Formula, Symmetry, Case, Functional, Remark, Volume [Å³ per atom], measured
ordered Sc0.25Ga0.75N, P-6m2, at 6 GPa, GFN1-xTB (tight binding), doubtful: it relaxed to a cell whose proportions differ from the given one's by over 8%, 11, -
RbCuMnS2, I-4m2, -3% biaxial strain in the (001) plane, CHGNet 0.3.0 (machine-learned potential), -, 21, -
PbSn4Se5, I4/mmm, -1.2% biaxial strain in the (001) plane, r2SCAN, -, 27, -
BaSrTi2O6, P4/mmm, -1% uniaxial strain along [110], PBE, -, 13, -
GaAl2BBi4, P3m1, -, PET-OMat-S (machine-learned potential), -, 31, -
Lu3Co3Ga8, Immm, -, PBE, -, 17, -
ordered In0.5Ga0.5Se, I222, -, PBEsol, -, 24, -
MoNbN2, P6_3/mmc, +1.5% biaxial strain in the (0001) plane, PBE, -, 11, -
Pb4SnSSe4, I4mm, -, rev-vdW-DF2, -, 28, -
InAlP2, P-4m2, -, LDA, -, 22, -
In4ZnMgO8, F-43m, -, PBE, -, 13, -
Au2InSb3, Imm2, -, PET-MAD-S 1.6 (machine-learned potential), -, 28, -
rubidium aluminate (RbAlO2), Fd-3m, -, PBEsol, -, 16, volume 15.47 Å³/atom (diffraction)
rock-salt aluminium phosphide, Fm-3m, -, RPBE, -, 17, -
ordered Sn1.5Ge0.5C, P3m1, at 6 GPa, PBEsol, -, 18, -
NiFe3As4, Pm, -, LDA, -, 13, -
NiAgPCl, R3m, -, PET-OMat-S (machine-learned potential), -, 17, -
spinel In5AgS8, -, +2% biaxial strain in the (001) plane, SevenNet-0 (machine-learned potential), -, 24, -
Ni3Pt5, Cmm2, +2% biaxial strain in the (100) plane, PBE, -, 14, -
Cu2Co3, Immm, -1.6% uniaxial strain along [100], MACE-MPA-0 (machine-learned potential), -, 11, -
CoNi3Ge2Si2, Pm, +0.8% biaxial strain in the (010) plane, PET-OMat-S (machine-learned potential), -, 13, -
NbAlPbLaO6, F-43m, -4.5% biaxial strain in the (001) plane, PET-MAD-S 1.6 (machine-learned potential), -, 11, -
GaInPAs, P3m1, -, PET-OMAD-S (machine-learned potential), -, 24, -
chromium mononitride (CrN), I4/mmm, -, MS2, -, 9, CrN (Fm-3m): volume 8.92 Å³/atom (diffraction)